According to PBEsol, CaZrCl6 in Fm-3m (remark: without LO-TO splitting) has a highest zone-center phonon frequency of 352 cm⁻¹. According to HSE06, Al1 Co1 Nb1 Ni1 in F-43m, #216 (at p = 4.5 GPa) (remark: doubtful; without LO-TO splitting) has a highest zone-center phonon frequency of 316 cm⁻¹. At the PBEsol level, Bi1 Cd1 F1 Sr1 in P4/nmm, #129 (remark: without LO-TO splitting) shows a highest zone-center phonon frequency of 217 cm⁻¹. At the r²SCAN level, InAl3P3As in P3m1 (remark: without LO-TO splitting) shows a highest zone-center phonon frequency of 457 cm⁻¹. According to AM05, barium disulfide in Immm, #71 (remark: without LO-TO splitting) has a highest zone-center phonon frequency of 479 cm⁻¹. When BaS2 (C2/c) is measured, the highest zone-centre phonon is 474 cm⁻¹ (nanostructure, Raman). At the HSE06 level, Bi1 In2 S6 Sb1 in Pmn21, #31 (+0.75% isotropic strain within the (100) plane) (remark: without LO-TO splitting) shows a highest zone-center phonon frequency of 341 cm⁻¹. According to r²SCAN, C6 Mo1 Si4 Ti1 in Pmm2, #25 (remark: without LO-TO splitting) has a highest zone-center phonon frequency of 877 cm⁻¹. At the r²SCAN level, ordered AlAs0.5Sb0.5 in R3m, #160 (under uniaxial strain of -0.5% in the [11-20] direction) (remark: without LO-TO splitting) shows a highest zone-center phonon frequency of 362 cm⁻¹.